Simulation summary

compound & space group & system & functional & remark & result & experiment \\
\hline
lanthanum monoantimonide & P6_3/mmc & - & r²SCAN & - & volume 43 Å³/atom & LaSb (Fm-3m): volume 33.93 Å³/atom (diffraction) \\
Sc5TiZn6 & Immm & - & r²SCAN & - & bulk modulus 85 GPa & - \\
Cr8Co & I4/mmm & +1.2% uniaxial strain along [100] & MEAM (force field) & - & volume 12 Å³/atom & - \\
Li8Zn & I4/mmm & - & r²SCAN & doubtful: the k-mesh, or the interpolation on it, may be too coarse & density of states within about 0.2 eV of the Fermi level 0.380 states/eV per atom & - \\
Rh4NiPtAl6 & C2/m & - & MACE-MPA-0 (machine-learned potential) & - & shear modulus (Hill average) 73.70 GPa; Young's modulus (Hill average) 196.0 GPa; Poisson's ratio (Hill average) 0.330; longitudinal speed of sound in a polycrystal 5.847 km/s; transverse speed of sound in a polycrystal 2.948 km/s; elastic Debye temperature 413.3 K & - \\
KH2PO3S & Cm & - & PBEsol & doubtful & hole mass (harmonic mean over directions) 6.846 m_e & - \\
γ-YDS & - & - & HSE06 & doubtful: it includes the strain energy of another functional's geometry & energy of formation -3.4 eV/atom & - \\
lithium rubidium molybdate & P31c & -0.5% biaxial strain in the (0001) plane & r²SCAN & doubtful & mean electron mass 4.29 m_e & - \\
Co2RhNi2Al5 & P4mm & - & AM05+SOC & - & largest orbital moment on one atom, in size 0.012 μB & - \\
HfNb4C5 & R-3m & - & SevenNet-l3i5 (machine-learned potential) & - & volume 12 Å³/atom & - \\
InGa2AlP4 & I-4 & - & HSE06 & - & volume 22 Å³/atom & - \\
A15 Ta3Au & Pm-3n & -1% biaxial strain in the (111) plane & LDA & - & density of states within about 0.2 eV of the Fermi level 1.460 states/eV per atom & - \\
InAuAs2 & C2/m & +1.6% biaxial strain in the (001) plane, other dimensions held & vdW-DF2 & - & density of states within about 0.2 eV of the Fermi level 0.251 states/eV per atom; mean Fermi velocity 8.205 10⁵ m/s & - \\
InNi8CuSn2 & P3m1 & - & vdW-DF-cx & - & density of states within about 0.4 eV of the Fermi level 0.898 states/eV per atom & - \\
Ca2ScIn9 & I4/mmm & - & optB88-vdW & - & density of states within about 0.4 eV of the Fermi level 0.488 states/eV per atom & - \\
Cd4Hf3SnO12 & P-1 & -3% uniaxial strain along [001] & r²SCAN & - & volume 12 Å³/atom & - \\
PtGe7SeTe7 & Cm & - & r²SCAN & - & energy of formation 0.0 eV/atom & - \\
Ag2InSeS2 & Cc & - & r²SCAN & - & volume 25 Å³/atom & - \\
LiTiPO & Pmma & - & PET-OMat-S (machine-learned potential) & - & bulk modulus 66 GPa & - \\
Hf6PtAl2 & P-62m & - & r²SCAN & - & reflectance at 589 nm 49.09 %; refractive index at 589 nm 3.790; extinction coefficient at 589 nm 2.615; refractive index at 193 nm 1.618 & - \\
In3Al2B3P8 & P222 & -1% biaxial strain in the (010) plane & PET-OMAD-S+D3(BJ) (machine-learned potential) & - & volume 18 Å³/atom & - \\
Fe4B3 & C2/c & +3% shear strain between [001] and [010] & PBEsol & - & net moment 0.9 μB/atom & - \\
RhCoNi2Al4 & Amm2 & - & HSE06 & doubtful: it includes the strain energy of another functional's geometry & energy of formation -0.8 eV/atom & - \\
ZnN6 & C2 & -3% biaxial strain in the (001) plane & optPBE-vdW & - & hole mass (harmonic mean over directions) 1.732 m_e & - \\
PN2Cl5 & P1 & - & r²SCAN+D3(BJ) & doubtful & mean electron mass 3.15 m_e & - \\
chromium monoxide & P4_2/mmc & -0.8% biaxial strain in the (001) plane & PBEsol & - & strain normal to the (001) plane 0.653 % & - \\
Ca2ScCu4Ge3 & P-4m2 & - & r²SCAN & - & energy of formation -0.4 eV/atom & - \\
TiFePt2 & I4/mmm & - & r²SCAN & - & longitudinal speed of sound in a polycrystal 5.052 km/s; transverse speed of sound in a polycrystal 2.755 km/s; elastic Debye temperature 375.6 K & - \\
Sn5S3Se6Te & P3m1 & - & N12 & doubtful: it includes the strain energy of another functional's geometry & energy of formation -0.3 eV/atom & - \\
Pd6AuCu2Sn3 & Pmmm & -0.75% biaxial strain in the (010) plane & r²SCAN & - & volume 16 Å³/atom & - \\
strontium fluorotitanate & R-3m & - & PBEsol & - & volume 13 Å³/atom & - \\
SiSn & I-4 & -0.8% biaxial strain in the (001) plane & PBEsol & - & mean electron mass 0.25 m_e & - \\